{"compound": "Tl2AgBr3Cl", "space_group": "Amm2", "method": "r²SCAN+rVV10 shifted to the HSE06 gap", "refractive index at long wavelengths": 2.72, "electronic permittivity": 7.41, "refractive index at 589 nm": 2.15, "birefringence at long wavelengths": 1.006, "birefringence at 589 nm": 0.139, "onset of direct absorption at 1 per μm [eV]": 0.95}
{"compound": "HfRhIrAl", "space_group": "I-4m2", "method": "r2SCAN", "electrons per atom (filled shells, Al 3p)": 2.2, "band centre from the Fermi level (filled shells, Al 3p) [eV]": -4.13}
{"compound": "La2Co", "space_group": "C2/m, No. 12", "method": "r2SCAN", "states at the Fermi level [per eV per atom]": 0.65}
{"compound": "Y4Si3", "space_group": "I-43d, No. 220", "method": "HSE06", "calculated band gap [eV]": 0.00}
{"compound": "AgPu(SO4)2", "space_group": "C2/m, No. 12", "method": "r2SCAN", "electron density of states mass [m_e]": 14, "effective density of conduction states at 300 K [per cm³]": 1.3e+21, "distance to the next conduction band of its spin [eV]": 0.01, "distance to the conduction bottom of the other spin [eV]": 1.56, "hole density of states mass [m_e]": 32, "effective density of valence states at 300 K [per cm³]": 4.6e+21}
{"compound": "CaBeB14", "space_group": "Imma, No. 74", "method": "HSE06", "calculated band gap [eV]": 1.42}
{"compound": "C24H24CoN6O4", "space_group": "P-1, No. 2", "method": "HSE06", "calculated least direct gap [eV]": 3.80}
{"compound": "Bi2MnTe4 (manganese bismuth telluride)", "space_group": "R-3m, No. 166", "method": "HSE06", "calculated band gap [eV]": 1.14, "experiment": "band gap 0.17 eV (single crystal, 30 K, infrared interband onset)"}
{"compound": "C11H7ClO3", "space_group": "P-1, No. 2", "method": "r²SCAN+rVV10", "mean Bader charge (C) [e]": 0.28, "mean Bader charge (H) [e]": 0.10, "mean Bader charge (O) [e]": -1.19, "mean Bader charge (Cl) [e]": -0.23}
{"compound": "MgMn2Pd5", "space_group": "I4/mmm", "method": "r2SCAN", "mean Bader charge (Mg) [e]": 1.61, "mean Bader charge (Mn) [e]": 0.83, "mean Bader charge (Pd) [e]": -0.66}
{"compound": "SrMn(SeO3)2", "space_group": "P2_1/c, No. 14", "method": "r²SCAN+U", "elastic constant (C11) [GPa]": 64.1, "elastic constant (C12) [GPa]": 16.5, "elastic constant (C13) [GPa]": 21.1, "elastic constant (C22) [GPa]": 57.7, "elastic constant (C23) [GPa]": 27.3, "elastic constant (C33) [GPa]": 72.8}
{"compound": "Sr6AlRu2O12", "space_group": "C2/m, No. 12", "method": "r2SCAN", "quadrupole coupling size (Ru) [MHz]": 29.8, "highest NQR line (Ru) [MHz]": 7.97}
{"compound": "Fe5Ga3Ge2", "space_group": "Cmcm, No. 63", "method": "r2SCAN", "mean Bader basin volume (Fe) [Å³]": 11.8, "mean Bader basin volume (Ga) [Å³]": 15.4, "mean Bader basin volume (Ge) [Å³]": 16.2}
{"compound": "Sr3Hf2ZrAs6", "space_group": "C2/m", "method": "r2SCAN", "unscreened plasma energy of free electrons [eV]": 1.78, "least unscreened plasma energy over polarisations [eV]": 1.49, "lowest plasmon [eV]": 15.37, "sunlight absorbed by an opaque piece [%]": 59, "daylight through a 10 nm film [%]": 41, "width of hyperbolic range [eV]": 0.00}
{"compound": "Cs3Ag2ZnF9", "space_group": "P4/mmm, No. 123", "method": "r2SCAN", "wavelength (dip in reflectance) [nm]": 490, "reflectance (dip in reflectance) [%]": 0.0}
{"compound": "FrRbTeF6", "space_group": "P3, No. 143", "method": "r2SCAN", "electron mass (in the ab plane) [m_e]": 20, "electron mass (along c) [m_e]": 1.4}